Calculated properties

Rh2HfSn (space group No. 139)
functional: r2SCAN meta-GGA
volume: 17 Å3/atom

Lu3ThP4 (space group No. 221)
functional: r2SCAN meta-GGA
formation energy per atom: -1.8 eV per atom

GaP–GaAs alloy (10% GaAs) doped with Be to 10^19.1 cm⁻³ and grown at 1000 °C at anion share 0.45
functional: r²SCAN
remark: in holes, at the solubility limit
log₁₀(doping limit/cm⁻³): 20.34

BSe (space group No. 186)
functional: r²SCAN+rVV10
volume: 16 Å3/atom

BiCd2O2(PO4) (space group No. 62)
functional: r2SCAN meta-GGA
volume: 14 Å3/atom

TlCuZrSe3 (space group No. 63)
functional: r2SCAN meta-GGA
formation energy per atom: -1.0 eV per atom

Zr3Ni2 (space group No. 65)
functional: r2SCAN meta-GGA
formation energy per atom: -0.3 eV per atom

KNaSiO3 (space group No. 4)
functional: r²SCAN+U, at the ground state's structure
estimated depth of the Eu²⁺ 5d level below the conduction band minimum: 0.06 eV

PuAs (space group No. 225)
functional: r2SCAN meta-GGA
theoretical density: 10.00 g/cm³
energy relative to competing phases: -177 meV per atom
cohesive energy E_c: 4.47 eV per atom
DOS at the Fermi level: 0.16 per eV per atom
observed: density 10.39 g/cm³ (NaCl type, X-ray density, X-ray diffraction)

HfSiTe (space group No. 129)
functional: r²SCAN+rVV10
theoretical density: 8.35 g/cm³
cohesive energy E_c: 5.48 eV per atom
DOS at the Fermi level: 0.206 per eV per atom
observed: density 8.47 g/cm³ (calculated from lattice parameters)

Y2RuAl (space group Fm-3m), (110) surface
functional: r2SCAN meta-GGA
work function: 3.4 eV

Ca2ZnN2 (space group No. 139)
functional: HSE06 hybrid DFT
computed E_g^dir: 1.97 eV
observed: smallest direct gap 1.9 eV (crystalline Ca2ZnN2, powder)

RbLaNb2O7 (space group Imma)
functional: r2SCAN meta-GGA
theoretical density: 5.16 g/cm³
energy relative to competing phases: 11 meV per atom
cohesive energy E_c: 6.50 eV per atom

La2IrSi3 (space group No. 191)
functional: r2SCAN meta-GGA
net magnetic moment μ: 0.0 Bohr magnetons per atom

cryolite-type Na3AlH6
functional: PET-MAD corrected by r²SCAN, by classical dynamics
remark: an upper limit
log₁₀ D*(H) (value or upper bound, 600 K, 2% H vacancies, MD with a DFT-corrected MLIP): -6.27 cm²/s
base-10 logarithm of the partial ionic conductivity of hydrogen at 600 K with 2% of H sites unoccupied (value or upper bound): -1.06 log₁₀ of S/cm

HfO2: polar orthorhombic HfO2 with 1 O, 1 Zr and 1 H added, and 1 Hf removed, in charge state −2, structure d8943a
functional: PBEsol
E − E_start: 0.25 eV